Simulation summary

Ag$_{2}$Pd$_{3}$Zn (P4/mmm, No. 123) by r2SCAN+SOC -> atomic volume 15.3 Å^3/atom
ordered Mg$_{0.5}$Zn$_{0.5}$S$_{0.75}$Te$_{0.25}$ (Amm2, No. 38), at 1 gigapascals by DFT (r2SCAN) -> atomic volume 23.0 Å^3/atom
In2TeS4 (C2/m) by rVV10 -> atomic volume 26.7 Å^3/atom
CuWSe$_{4}$ (P2/c, No. 13) by DFT (PBEsol) -> atomic volume 19.3 Å^3/atom
SeS (P1, No. 1), -1.5% biaxial strain parallel to (010) by r2SCAN+D3(BJ) (remark: doubtful: it relaxed to a cell whose proportions differ from the given one's by over 8%) -> atomic volume 25.8 Å^3/atom
rock-salt ZnO (Fm-3m) by vdW-DF-cx -> atomic volume 9.9 Å^3/atom [measured: ZnO (P63mc): volume = 11.80 Å³/atom (diffraction)]
CdZnSi2Sb2P2 (C2) by DFT (r2SCAN) -> atomic volume 24.2 Å^3/atom
MgGa$_{2}$SnN$_{4}$ (Pmm2, No. 25) by HISS -> atomic volume 12.4 Å^3/atom